## BiBrTe (space group P6_3mc)
r2SCAN+rVV10 results
calculated minimum direct band gap: 1.44 eV
calculated electronic band gap Eg with SOC included: 0.48 eV
experiment: BiBrTe (P3m1): smallest direct gap 0.59 eV (absorption edge), band gap 0.54 eV

## lead dysprosium silver chloride (PbDyAgCl6) (space group P-31c)
HSE06 results
remark: 4f levels left out
calculated minimum direct band gap: 4.52 eV

## Bi4O5Br2 (space group P21)
HSE06 results
calculated minimum direct band gap: 3.75 eV
calculated electronic band gap Eg with SOC included: 3.29 eV
calculated direct gap Eg,dir with spin-orbit coupling included: 3.35 eV
experiment: Bi4O5Br2 (monoclinic, P21): band gap 2.27 eV (powder, nanostructure, UV-Vis diffuse reflectance)

## thallium silver neptunium selenide (Tl2AgNp2Se6) (space group P-1)
HSE06 results
calculated minimum direct band gap: 0.43 eV

## CeHN3Th (space group P3m1)
HSE06 results
calculated minimum direct band gap: 2.42 eV
calculated electronic band gap Eg with SOC included: 2.18 eV
calculated direct gap Eg,dir with spin-orbit coupling included: 2.31 eV

## TlCrH2Cl8 (space group P-1)
HSE06 results
calculated minimum direct band gap: 3.28 eV
calculated electronic band gap Eg with SOC included: 3.29 eV

## C10H14CoN4O8 (space group P-1)
HSE06 results
calculated minimum direct band gap: 3.09 eV

## gadolinium copper tin selenide (GdCuSnSe3) (space group Cmcm)
r²SCAN results
calculated minimum direct band gap: 1.45 eV
calculated electronic band gap Eg with SOC included: 1.22 eV

## zirconium iodide (ZrI4) (space group C2/c)
HSE06 results
calculated minimum direct band gap: 2.56 eV
calculated electronic band gap Eg with SOC included: 2.26 eV
calculated direct gap Eg,dir with spin-orbit coupling included: 2.26 eV

## GeO2 (space group C2/m)
r²SCAN results
calculated minimum direct band gap: 3.17 eV
experiment: GeO2 (rutile, P42/mnm): band gap 4.68 eV

## FePS (space group P2_1/c)
GW (G₀W₀@r2SCAN) results
calculated minimum direct band gap: 1.00 eV
spectral weight of the quasiparticle peak at the VBM: 0.69
CBM quasiparticle weight Z: 0.68

## copper plutonium bromide (CuPuBr5) (space group C2/c)
HSE06 results
calculated minimum direct band gap: 0.70 eV

## As2Ba2Ca2O (space group I4/mmm)
HSE06 results
calculated minimum direct band gap: 1.08 eV
calculated electronic band gap Eg with SOC included: 0.96 eV
calculated direct gap Eg,dir with spin-orbit coupling included: 0.96 eV

## rubidium calcium cadmium chloride (Rb2CaCdCl6) (space group Fm-3m)
HSE06 results
calculated minimum direct band gap: 5.69 eV
calculated electronic band gap Eg with SOC included: 5.67 eV

## C6H20BGaO (space group P-1)
r2SCAN+rVV10 results
calculated minimum direct band gap: 6.11 eV

## C28H26N4O8 (space group P-1)
r2SCAN+rVV10 results
calculated minimum direct band gap: 3.10 eV